* Mg2VO3 (Immm): r²SCAN+U shear modulus 126 GPa, Young's modulus 305 GPa
* MgGeP2 (I-42d): GW (G₀W₀@HSE06) calculated band gap 2.52 eV [experimental value: MgGeP2 (sphalerite, F-43m): band gap 2.0 eV]
* low-temperature Mn₄Al₁₁, spin-paired calculation: r2SCAN volume 13.7 Å³ per atom [experimental value: Mn4Al11 (P-1): volume 14.45 Å³/atom (diffraction)]
* indium oxide fluoride (InOF) (Fddd, No. 70): G₀W₀@r²SCAN least direct gap by G0W0 from r2SCAN 3.73 eV, excess of the least direct gap over the band gap by G0W0 from r2SCAN 0.00 eV
* MnCo3Si4 (R3): r2SCAN formation energy -0.41 eV per atom
* Sr₂ZnTeO₆ (C2/m, No. 12): AFQMC on cohesion (with the RPA's size correction) cohesive energy by AFQMC 4.611 eV per atom, share of the cohesive energy that comes from correlation 44 %
* MnFeGa₂ (P4/mmm, No. 123): PBEsol+DMFT at 600 K with a fixed double counting, paramagnetic paramagnet's gap by DMFT 0.0 eV, largest instantaneous local moment along one axis by DMFT 3.17 μB, paramagnet's largest lasting local moment along one axis by DMFT 2.84 μB
* A15 Mo3Sn (Pm-3n): r2SCAN volume 16.5 Å³ per atom
* ZrMn₄P₂ (P4₂/mnm, No. 136): r2SCAN shear modulus 86 GPa, Young's modulus 209 GPa
* MgCoGa (Imma): r2SCAN calculated band gap 0.00 eV
* PbMgO₃ (R-3, No. 148), (0001) facet: r2SCAN ionization potential 6.38 eV
* CsNaSe (P4/nmm, No. 129): r²SCAN+rVV10 bulk modulus 22 GPa
* Th₃GeSi (Cmmm, No. 65): r2SCAN formation energy -0.71 eV per atom
* La2PtGe3 (P-3m1): r2SCAN bulk modulus 90 GPa
* CaPb₃Te₄ (Cmmm, No. 65): HSE06 calculated least direct gap 1.34 eV
* CaHg₈ (I4/mmm, No. 139), (411) facet: r2SCAN surface energy 0.36 J/m²
* Ta₃SiC (Pnma, No. 62): r2SCAN shear modulus 128 GPa, Young's modulus 329 GPa
* LuRuGe₂ (Pbam, No. 55): r2SCAN shear modulus 86 GPa, Young's modulus 214 GPa
* Sr₃IrN₃ (P6₃/m, No. 176), (0001) facet: r2SCAN ionization potential 2.92 eV
* TlCuSe₂ (I-42d, No. 122): PBEsol net magnetic moment 0.00 μB per atom
* zircon-type NbBO₄: G₀W₀@r²SCAN, before the exciton calculated band gap by G0W0, before the exciton 4.35 eV
* Zr₂CN (R-3m, No. 166): r2SCAN net magnetic moment 0.00 μB per atom
* Mn₇(HPO₄)₄(PO₄)₂ (P-1, No. 2): r²SCAN+U formation energy -2.26 eV per atom
* SrAgP (P6₃/mmc, No. 194): r²SCAN+rVV10 bulk modulus 64 GPa
* Y₂Ni₁₂Ge₇ (P-6, No. 174): r2SCAN formation energy -0.48 eV per atom
* KLi₂(OH)₃ (P2₁/m, No. 11): r²SCAN+rVV10 density 2.09 g/cm³, energy above competing phases -25 meV/atom, cohesive energy 3.82 eV/atom
* Mg3BN3 (P63/mmc): AFQMC on cohesion (against r²SCAN) correction by AFQMC to the cohesive energy -0.12 eV per atom
* Mn₂AlCr₃S₈ (R-3m, No. 166): r2SCAN density 3.52 g/cm³, energy above competing phases -2 meV/atom, cohesive energy 4.29 eV/atom
* Ca₅(BO₃)₃F (Cm, No. 8): r2SCAN bulk modulus 96 GPa
* Y₂FeAl₄Ge₂ (I4/mmm, No. 139): r2SCAN formation energy -0.59 eV per atom
* KZrS2F (P21/m), (001) surface: r²SCAN+rVV10 surface energy 0.27 J/m²
* Cu₅O₂(AsO₄)₂ (P-1, No. 2): r²SCAN+U+rVV10 calculated band gap 1.61 eV